Computed values

According to rev-vdW-DF2, hexagonal WAsF (space group #187) (keeping the WPF lattice) has an average nearest-neighbor distance ⟨d_NN⟩ of 2.491 Å and a ⟨d⟩ from the As site to its 9 NNs of 2.771 Å.

At the optB88-vdW level, Rb2TaNbO6 (space group P4/mmm) shows an atomic volume of 13.4 A^3/atom.

According to rev-vdW-DF2, trigonal InAlPSb (space group #156) (biaxially strained by -3% in the (112̄0) plane, cell otherwise fixed) has a near-Fermi-level density of states (DOS, window half-width ≈ 0.2 eV) of 0.114 states/eV per atom, a strain energy of 19.75 meV/atom and an average in-plane stress (σ_xx + σ_yy)/2 (tensile > 0) of -3.973 GPa.

At the PBE level, cubic Li₂AuSn (space group #216) (external pressure of 5 GPa) shows an atomic volume of 16.3 A^3/atom. When Li2AuSn (F-43m) at ambient pressure is measured, the volume is 16.68 Å³/atom (diffraction).

At the GW (G₀W₀@PBE) level, GaN shows a computed band-gap energy of 2.62 eV. Measurements on it find a band gap of 3.45 eV (wurtzite, 298 K).

At the PBEsol level, rhombohedral Mo₂CoNiSi₂ (space group #166) shows a unit-cell parameter a of 3.976 Å, a cell parameter along the c axis of 18.74 Å, a crystal density of 7.104 g/cm³, an average nearest-neighbor distance ⟨d_NN⟩ of 2.375 Å, a min. Ni–1NN distance of 2.367 Å and a longest Ni–neighbour distance in the first coordination sphere of 2.412 Å.

According to HSE06@PBE, 10H-ZnS (+1.6% equibiaxial strain in (0001)) has a computed min. direct gap of 3.128 eV. Experimentally, unstrained ZnS (sphalerite, F-43m) has a band gap of 3.7 eV (0 K).

At the HSE06 level, Sr2CaMoO6 (space group Fm-3m) (at 2 GPa) shows a computed band-gap energy of 3.45 eV. In experiments on Sr2CaMoO6 (P21/c) at ambient pressure, the band gap is 2.7 eV (powder, diffuse reflectance).

According to SevenNet-0 (machine-learned potential), trigonal Mo₄GaCP₂ (space group #164) has a lowest Γ-point phonon frequency excluding acoustic modes (imaginary reported as negative) of 67.90 cm^-1.

At the PBEsol level, Cs2AuYI6 (space group P4/mmm) (remark: doubtful) shows a near-Fermi-level density of states (DOS, window half-width ≈ 0.2 eV) of 0.073 states/eV per atom.

At the PBE level, cubic BaTiO₃ (space group #221) (keeping the SrTiO₃ lattice) shows an average nearest-neighbor distance ⟨d_NN⟩ of 2.132 Å and a ⟨d⟩ from the Ba site to its 12 NNs of 2.785 Å.

According to PBEsol, CuAl3 (space group Pm-3m) has a transverse elastic wave velocity in the polycrystal of 3.117 km s⁻¹ and a Θ_D (elastic) of 423.9 K.

According to PBEsol, tetragonal IrMn (space group #123) (-2.4% equibiaxial strain in (001)) has a strain perpendicular to the (001) plane of 1.989 %.

At the PBEsol level, tetragonal Ir₂Cu (space group #140) shows a unit-cell parameter a of 6.117 Å, a cell parameter along the c axis of 4.316 Å, a crystal density of 18.43 g/cm³, an average nearest-neighbor distance ⟨d_NN⟩ of 2.394 Å, a min. Ir–1NN distance of 2.512 Å and a longest Ir–neighbour distance in the first coordination sphere of 2.819 Å.

According to HSE06, monoclinic KCrAs₂S₇ (space group #5) has a computed band-gap energy of 2.11 eV.

At the PBEsol level, rhombohedral K₅CuSb₂ (space group #166) (biaxially strained by +2.4% in the (0001) plane, cell otherwise fixed) shows an electron effective mass of 0.18 m_0.

At the PBEsol level, cubic Mg₂Sb (space group #225) shows an atomic volume of 26.8 A^3/atom.

At the LDA level, rhombohedral NbTaCSi (space group #160) shows an atomic volume of 13.8 A^3/atom.

At the PET-OMAD-S (machine-learned potential) level, A15 Mo₃Pt (space group #223) shows a formation energy per atom of -0.12 eV atom⁻¹.

According to TPSS, rhombohedral PbAl₂ZrO₆ (space group #155) has a computed min. direct gap of 2.810 eV.

At the rev-vdW-DF2 level, monoclinic Pb₂OF₂ (space group #12) (keeping the Sn₂OF₂ lattice) shows an electron effective mass of 0.60 m_0.

According to MACE-MPA-0 (machine-learned potential), Al4C2Ge (space group R3m) (remark: doubtful: it includes the strain energy of another functional's geometry) has a formation energy per atom of 0.07 eV atom⁻¹.

At the PET-OMat-S (machine-learned potential) level, rhombohedral Zr₃Sn₃N₈ (space group #166) shows a formation energy per atom of -0.63 eV atom⁻¹.

According to r2SCAN, monoclinic GeSn₂N₄ (space group #11) has a min. N–1NN distance of 1.830 Å and a longest N–neighbour distance in the first coordination sphere of 2.058 Å.